First-principles data

## AgAsS2 (space group Pnma)
HSE06+D3 results
calculated least direct gap: 1.98 eV
density: 5.01 g/cm³
energy above competing phases: 54 meV/atom
measured: AgAsS2 (phase not stated): smallest direct gap 2.14 eV (293 K, photoconductivity spectral maximum); AgAsS2 (smithite, C2/c): density 4.88 g/cm³

## ZnBe₃Te₄ (space group I4̄2m)
HSE06 results
calculated least direct gap: 2.76 eV

## BaIrO₄ (space group P1̄)
HSE06 results
calculated least direct gap: 1.80 eV
calculated band gap with spin-orbit coupling: 1.77 eV

## CuTi₂O₂(PO₄)₂ (space group P2₁/c)
r2SCANh results
calculated least direct gap: 2.98 eV
density: 3.62 g/cm³
energy above competing phases: -5 meV/atom
measured: density 3.729 g/cm³ (α, powder, calculated from X-ray cell, X-ray diffraction)

## ScSbTe₃ (space group Pnma)
HSE06+D3 results
calculated least direct gap: 1.13 eV
calculated band gap with spin-orbit coupling: 0.89 eV
density: 6.08 g/cm³

## GaSiO3 (space group P-31m)
HSE06 results
calculated least direct gap: 5.49 eV
calculated band gap with spin-orbit coupling: 5.49 eV

## SrDy₂O₄ (space group Pnma)
PBE0 results
remark: 4f levels left out
calculated least direct gap: 6.00 eV
calculated band gap with spin-orbit coupling: 5.99 eV

## CaGe₃Se₄ (space group R3m)
HSEsol results
calculated least direct gap: 0.96 eV
calculated band gap with spin-orbit coupling: 0.94 eV
density: 5.05 g/cm³
energy above competing phases: 46 meV/atom

## CaZr(BO3)2 (space group R-3)
HSE06 results
calculated least direct gap: 6.27 eV
calculated band gap with spin-orbit coupling: 6.27 eV

## SrPo (space group Fm3̄m)
HSE06 results
calculated least direct gap: 2.33 eV

## LiMnTiO₄ (space group C2/c)
HSE06 results
calculated least direct gap: 2.82 eV

## Cu₂ZnIn₂S₅ (space group C222₁)
HSE06 results
calculated least direct gap: 1.53 eV
density: 4.56 g/cm³
energy above competing phases: 2 meV/atom

## Pm₂O₃ (space group Ia3̄)
HSE06 results
remark: 4f levels left out
calculated least direct gap: 5.26 eV

## Gd4O4Se3 (space group Amm2)
HSE06 results
calculated least direct gap: 2.07 eV
measured: Gd4O4Se3 (C2/m): band gap 1.46 eV (powder, diffuse reflectance)

## InTeBr (space group P2₁/c)
HSE06 results
calculated least direct gap: 2.52 eV

## Cu₂HgGeSe₃S (space group Cm)
HSE06 results
calculated least direct gap: 0.62 eV

## CaSO₃ (space group R3̄)
HSE06 results
calculated least direct gap: 6.40 eV

## ordered AgInSe₀.₅S₁.₅ (space group C2)
HSE06 results
calculated least direct gap: 1.33 eV

## BiO₂ (space group C2/c)
HSE06 results
calculated least direct gap: 2.42 eV
measured: band gap 2.0 eV (powder)

## BaPd2S4 (space group P21/m)
r2SCANh results
calculated least direct gap: 1.92 eV
calculated band gap with spin-orbit coupling: 1.68 eV
density: 5.07 g/cm³
energy above competing phases: -25 meV/atom

## Hg₂CdTe₃ (space group Cc)
HSE06 results
calculated least direct gap: 0.48 eV

## Sn2Sb2Te4S (space group P-3m1)
HSE06 results
calculated least direct gap: 0.34 eV

## Pb(OH)Cl (space group C2/m)
r2SCAN+rVV10 results
calculated least direct gap: 3.25 eV

## PbMg₂O₄ (space group Imma)
HSE06 results
calculated least direct gap: 2.54 eV

## Pb2ZrTiO6 (space group I4mm)
r2SCANh results
calculated least direct gap: 3.86 eV
calculated band gap with spin-orbit coupling: 3.14 eV
density: 8.00 g/cm³
energy above competing phases: 35 meV/atom

## Ga₃VO₇ (space group R3m)
HSE06 results
calculated least direct gap: 5.02 eV

## TlSr₂BiO₆ (space group C2/m)
HSE06 results
calculated least direct gap: 1.03 eV

## ordered CuIn₀.₅Al₀.₅SeS (space group C2)
HSE06 results
calculated least direct gap: 1.74 eV
calculated band gap with spin-orbit coupling: 1.70 eV

## Ho3GaS6 (space group Cmc21)
HSE06 results
remark: 4f levels left out
calculated least direct gap: 3.06 eV
calculated band gap with spin-orbit coupling: 3.01 eV
measured: band gap 3.03 eV (powder, optical absorption edge)

## CuGeAsTe (space group I2₁2₁2₁)
HSE06 results
calculated least direct gap: 0.49 eV

## CuBe₂GaS₄ (space group I4̄)
HSE06 results
calculated least direct gap: 3.38 eV

## BaSeO₄ (space group Pnma)
HSE06+D3 results
calculated least direct gap: 6.43 eV
calculated band gap with spin-orbit coupling: 6.39 eV
density: 5.03 g/cm³
energy above competing phases: -145 meV/atom